{"formula": "AlGa₂Sc₃N₆", "sg": "Cm", "case": "neutral gallium-site vacancy (V_Ga) (site 1 of 2), 36-atom supercell", "xc": "r²SCAN", "mean outward shift of the defect site's first shell of neighbours [Å]": 0.264, "largest shift of a host atom [Å]": 0.339}
{"formula": "GeS (germanium monosulfide)", "sg": "R3m", "case": "(11-20) surface, 9.4-Å-thick slab", "xc": "GGA-PBE", "surface energy [J/m2]": 0.22}
{"formula": "YRu2Si2", "sg": "I4/mmm", "case": "neutral Y vacancy, 25-atom cell, from the pure elements", "xc": "PET-MAD-S 1.6 (machine-learned potential)", "defect formation energy [eV]": 5.13}
{"formula": "Sb4SeS3I4", "sg": "Pm", "xc": "PET-MAD-S 1.6+D3(BJ) (machine-learned potential)", "volume [Å³/atom]": 30.5}
{"formula": "ZrGa2-type Al₂Ti", "experimental value": "volume = 16.09 Å³/atom (diffraction)", "xc": "GGA-PBEsol", "volume [Å³/atom]": 15.6}
{"formula": "ordered NiGe₀.₅Si₀.₅", "sg": "Pmn2₁", "case": "(010) surface, 5.2-Å-thick slab", "xc": "GGA-PBEsol", "density of states within about 0.2 eV of the Fermi level [states/eV per atom]": 0.631}
{"formula": "NbTa₂C₃", "sg": "Immm", "case": "(010) surface, 6.7-Å-thick slab", "xc": "GGA-PBEsol", "work function [eV]": 3.56}
{"formula": "SrTiO3", "sg": "P4/mmm", "case": "V substituting for Ti, under +1.5% of biaxial strain in the (001) plane, 25% V", "xc": "GGA-PBEsol", "lattice constant a [Å]": 3.954, "lattice constant c [Å]": 3.823, "mean distance from the doped site to its 6 nearest neighbours [Å]": 1.926, "change in volume per atom [%]": -0.835}